Calculated properties

- Na₂TlNbO₄ in I-42m, No. 121, -3% biaxial strain in the (001) plane: r²SCAN+D3(BJ) (remark: without LO-TO splitting) highest Γ-point phonon frequency 818 cm⁻¹
- Ti₄Fe in I4/m, No. 87: EAM (force field) (remark: without LO-TO splitting) highest Γ-point phonon frequency 301 cm⁻¹
- Mn2FeZn in F-43m: DFT-PBEsol (remark: doubtful; without LO-TO splitting) highest Γ-point phonon frequency 268 cm⁻¹
- Sr₂Se₃ in I4₁md, No. 109, at 1 GPa: DFT-PBEsol (remark: without LO-TO splitting) highest Γ-point phonon frequency 237 cm⁻¹
- Na3HF2 in Immm: DFT-r2SCAN (remark: without LO-TO splitting) highest Γ-point phonon frequency 840 cm⁻¹
- AgCdIrH6 in F-43m, on the lattice of NaCdIrH6: DFT-r2SCAN (remark: without LO-TO splitting) highest Γ-point phonon frequency 2123 cm⁻¹
- CaLaAgS₃ in P2₁/m, No. 11: DFT-r2SCAN (remark: without LO-TO splitting) highest Γ-point phonon frequency 288 cm⁻¹
- Ca₂In₂S₅ in P-3m1, No. 164, +0.8% biaxial strain in the (0001) plane: HSE06+D3 (remark: without LO-TO splitting) highest Γ-point phonon frequency 422 cm⁻¹
- Ga₂Br₄ICl in Cm, No. 8: rVV10 (remark: without LO-TO splitting) highest Γ-point phonon frequency 235 cm⁻¹
- beryllium selenide (BeSe) in P4/nmm, No. 129, +0.5% uniaxial strain along [100]: r²SCAN+D3(BJ) (remark: without LO-TO splitting) highest Γ-point phonon frequency 617 cm⁻¹; vs experiment: BeSe (F-43m): highest zone-centre phonon 501 cm⁻¹ (film, Raman scattering)
- Zr₂N in I4₁/amd, No. 141, +4.5% biaxial strain in the (001) plane, other dimensions held: DFT-HSE06 (remark: without LO-TO splitting) highest Γ-point phonon frequency 519 cm⁻¹
- CaAgSeCl in R-3m, No. 166, -1.5% biaxial strain in the (0001) plane: HSE06+D3 (remark: without LO-TO splitting) highest Γ-point phonon frequency 268 cm⁻¹